DFT results

With r2SCAN+rVV10, we obtain for CaPbTeBr₂ (P2/m) a theoretical density of 5.271 g/cm^3, an average nearest-neighbour interatomic distance of 2.977 Å, a unit-cell edge length a of 7.759 Å, a length of lattice vector b of 4.430 Å, a c lattice constant of 10.16 Å and a lattice parameter β (conventional cell) of 105.2 deg.
With r2SCAN+D3(BJ), we obtain for V₂MoS₅Te (P3m1) (lattice parameters set to W₂MoS₅Te values) a magnetic moment per atom of 0.2 μB per atom.
Calculations on YPd (Cmcm) with HSE06 yield a near-Fermi-level density of states (DOS, window half-width ≈ 0.2 eV) of 0.519 states/eV per atom and an average v_F of 5.604 10⁵ m/s.
Calculations on Ta₂NbSn₃Se₆ (P6̄2m) with N12 yield a near-Fermi-level density of states (DOS, window half-width ≈ 0.4 eV) of 0.418 states/eV per atom and a highest zone-center phonon frequency of the computed cell of 311.3 1/cm.
Calculations on Ba₃Pd₃Zn₃GaSi₂ (Cm) with N12 yield a formation energy of -0.4 eV per atom.
In the lab, unstrained SiS2 (I-42d) shows a volume of 21.34 Å³/atom (diffraction). With PET-OMat-S+D3(BJ) (machine-learned potential), we obtain for HP1-SiS₂ (P2₁/c) (+0.8% uniaxial strain parallel to [010]) an atomic volume of 22 Å³ per atom.
With LDA, we obtain for CaIn₂As₂ (R3̄m) a formation energy of -0.6 eV per atom.
Calculations on Ga5N4As (I-4m2) with HSE06 yield a near-Fermi-level density of states (DOS, window half-width ≈ 0.2 eV) of 0.051 states/eV per atom.